Compound, Space group, System, observed, Method, Remark, Calculated VBM–CBM gap [eV]
monoclinic As3BIn4Sb2, Cm, (001)-plane biaxial strain: -1%, -, HSE06 hybrid DFT, -, 0.25
monoclinic La3Ru2Si3, C2/m, lattice fixed to that of La3Ru2Ge3, -, r2SCAN+D3(BJ), -, 0.00
Br4C phase II, -, at 4 GPa, -, HSE06+D3(BJ), -, 3.73
tetragonal HgS2TeZn2, I-4m2, at 6 GPa, -, AM05, -, 0.77
CuCNS, P63mc, -1.5% uniaxial strain along [11-20], unstrained CuCNS (P63mc): band gap 3.6 eV, DD-r2SCANH, -, 4.06
tetragonal Ag3CuS2, I4_1/a, (001)-plane biaxial strain: +1.6%, "Ag3CuS2 (I41/amd): optical gap 1.05 eV (at room temperature, by diffuse reflectance, on a powder)", HSE06 hybrid DFT, -, 2.01
monoclinic SSe5Sn2Ti, Cm, -, -, MS-PBEl, doubtful: the gap is so narrow that the bands may be crossed or inverted, 0.13
cubic F3SrTl, Pm-3m, lattice fixed to that of TlYbF3, -, mBJ+SOC, -, 5.70
monoclinic Cs4F10TiV, C2/m, lattice fixed to that of Rb4TiVF10, -, DFT (PBEsol), -, 0.00
PbAl2ZrO6, Amm2, -, -, HSE06 hybrid DFT, -, 4.60
tetragonal Ge2Mo5Ti, P-4m2, at 12 GPa, -, BLYP, -, 0.00
8H-CSi, P6_3mc, -, "band gap 2.86 eV (8H, indirect, exciton gap)", HSE06 hybrid DFT, -, 2.69
CaSr3Pd, I4mm, on the lattice of BaSr3Pd, -, AM05, -, 0.00
rhombohedral AgF6Na2Tl, R3, at 5 GPa, -, HSE06 hybrid DFT, -, 2.81
RhCd3Cu4, I4/mmm, on the lattice of RhAu3Cu4, -, r2SCAN meta-GGA, -, 0.00
monoclinic Li2Sn2Te3, P2_1/c, -, -, HSE06 hybrid DFT, -, 0.00
hexagonal B2Pt3Y, P6/mmm, -, -, BEEF-vdW, -, 0.00
orthorhombic Cs2NiRh2S4, Cmcm, -, -, HSE06 hybrid DFT, -, 1.33
trigonal CoO2S2Sr2Zn, P3m1, -, -, HSE06 hybrid DFT, -, 3.15
cubic CoPtTiZn, F-43m, lattice fixed to that of TiCoNiZn, -, MS2, -, 0.00
trigonal Mo3S2Se6W, P3m1, -, -, DFT (PBEsol), -, 0.74
huntite-type Al3B4O12Y, -, at 4 GPa, Al3B4O12Y (R32) at ambient pressure: optical gap 7.29 eV (vacuum-ultraviolet transmission cutoff), DFT (PBEsol), -, 5.45
orthorhombic Si4TiV, F222, (001)-plane biaxial strain: +3%, -, HSE06 hybrid DFT, -, 0.00
ZrTeSe2, Pm, -, -, r2SCAN+D3(BJ), -, 0.00
hexagonal AlC2W2Zr, P6_3/mmc, -, -, DFT-LDA, -, 0.00
monoclinic Cu3La2O6Y, C2/m, (001)-plane biaxial strain: +1.5%, -, HSE06 hybrid DFT, -, 3.87
inverse Heusler FeGaTi2, F-43m, +1.2% axial strain in the [111] direction, -, SCAN, -, 0.00
monoclinic GeRu2Si, P2_1, -, "RuSi0.5Ge0.5 (alloy, P213): band gap 0.2 eV (electrical transport)", GW (G₀W₀@PBE), doubtful, 0.29
SnZnS2, P63mc, on the lattice of SnZnSe2, -, GW (G₀W₀@r2SCAN), -, 1.81
orthorhombic CdCu2S4Sn, Pmm2, lattice fixed to that of Cu2CdSnSe4, unstrained CdCu2S4Sn (I-42m): optical gap 1.37 eV, WC, -, 0.00
monoclinic As4CaCu4MgSr2, C2/m, lattice fixed to that of Sr2CaMgCu4P4, -, HSE06 hybrid DFT, -, 0.00
hexagonal Pb2Ti3Zr3, P-6m2, -, -, PBEsol+DMFT, -, 0.00